Computed values

| compound | symmetry | case | experiment | functional | result |
|---|---|---|---|---|---|
| B₂BaO₆Ti | R-3c | - | B2BaO6Ti (R-3): volume 11.92 Å³/atom (diffraction) | r2SCAN+rVV10 | mean atomic volume 11.9 Å³/atom |
| TiVCl4 | P2/c | - | - | r2SCAN+rVV10 | mass density 3.10 g/cc; energy above the lowest-energy combination of other phases 3 meV atom⁻¹; cohesive energy E_c 4.31 eV atom⁻¹ |
| Mo3C2H | P63/mmc | - | - | DFT (r2SCAN) | E_f -0.11 eV atom⁻¹ |
| Li8NbSe6 | R-3 | - | - | DFT (r2SCAN) | mean atomic volume 18.6 Å³/atom |
| O₃PdZr | P4/mmm | - | - | DFT (r2SCAN) | net magnetic moment μ 0.00 μB/atom |
| Ba₃Bi₄Sn₃ | C2/m | - | - | DFT (r2SCAN) | net magnetic moment μ 0.00 μB/atom |
| Ba₂O₉Ti₃V₂ | Amm2 | - | - | r2SCAN+U | mass density 5.68 g/cc; electronic density of states at the Fermi level N(E_F) 0.131 per eV per atom |
| La₂Pd₂S₅ | P4₂/m | - | - | r2SCAN+rVV10 | mass density 5.45 g/cc; energy above the lowest-energy combination of other phases 33 meV atom⁻¹; cohesive energy E_c 5.23 eV atom⁻¹ |
| Mn2Sn | P63/mmc | - | volume 15.48 Å³/atom (diffraction) | DFT (r2SCAN) | mean atomic volume 17.8 Å³/atom |
| CuMgAlTe3 | Cc | - | - | r2SCAN+rVV10 | mean atomic volume 29.1 Å³/atom |
| Ba2Sb | I4/mmm | - | - | r2SCAN+rVV10 | shear modulus G 12 GPa; elastic modulus 31 GPa |
| V2AlAs3 | Amm2 | - | - | r2SCAN+rVV10 | mean atomic volume 18.4 Å³/atom |
| CoSiTi₂VZn | P4/nmm | - | - | DFT (r2SCAN) | mean atomic volume 14.0 Å³/atom |
| BF₄Hg₃I₂O₂ | P2₁/c | - | - | r2SCAN+rVV10 | mean atomic volume 19.5 Å³/atom |
| B₂MnO₈Si₂ | P-3 | double counting: following, bands: pbesol, kelvin: 600 | - | PBEsol+DMFT at 600 K, paramagnetic | DMFT band gap in the paramagnetic phase 6.8 eV; DMFT long-time local moment along one axis in the paramagnetic state, maximum over sites 4.90 Bohr magnetons; maximum instantaneous local moment along a single axis (DMFT) 4.91 Bohr magnetons |
| ScZn₂(10-11) surface | P6₃/mmc | - | - | DFT (r2SCAN) | specific surface energy 1.51 J/m^2 |
| C₅Hf₄Nb | R-3m | - | - | DFT (r2SCAN) | computed E_g 0.00 eV |
| Mo₂N₃W | C2/m | - | - | DFT (r2SCAN) | E_f -0.52 eV atom⁻¹ |
| Ag5AlS4 | Pc | - | - | r2SCAN+rVV10 | E_f -0.39 eV atom⁻¹ |
| GaRhSb₃Y | C2/m | - | - | r2SCAN+rVV10 | net magnetic moment μ 0.00 μB/atom |
| CrMnScTe₄ | Imma | - | - | hybrid DFT (HSE06) | computed smallest direct gap 0.97 eV |
| B₃C₃Y | Pm-3n | - | - | hybrid DFT (HSE06) | computed E_g 1.03 eV |
| ThHf2Fe9 | R-3m | (10-11) surface | - | DFT (r2SCAN) | specific surface energy 2.29 J/m^2 |
| BiLuO₆Sn | P-1 | - | - | r2SCAN+rVV10 | net magnetic moment μ 0.00 μB/atom |
| rock-salt OZn | Fm-3m | - | OZn (wurtzite, P63mc): band gap 3.37 eV | r2SCAN+U | computed smallest direct gap 3.01 eV |
| Bi2Fe4O9 | Pbam | (110) surface | - | r2SCAN+U | specific surface energy 0.95 J/m^2 |
| β-F₂Kr | - | - | - | hybrid DFT (HSE06) | computed E_g 4.77 eV |
| AlMgS₅ScZn | P3m1 | - | - | optB86b-vdW | E_f -1.39 eV atom⁻¹ |
| Cr₄LiMg₂ScSi₄ | Pm | - | - | DFT (r2SCAN) | mass density 3.44 g/cc; energy above the lowest-energy combination of other phases 118 meV atom⁻¹; cohesive energy E_c 3.68 eV atom⁻¹; electronic density of states at the Fermi level N(E_F) 0.28 per eV per atom |
| BY₅ | I4/m | - | - | DFT (r2SCAN) | mean atomic volume 30.5 Å³/atom |
| C₆Cr₃Li₃O₂₄Sc₄ | P-1 | - | - | DFT (r2SCAN) | computed E_g 2.40 eV |
| Cr16O23 | C2 | - | - | r2SCAN+U | largest site-resolved magnetic moment 2.51 Bohr magnetons; J_s 0.00 T; E(lowest non-FM order) − E(FM) -61 meV per magnetic atom |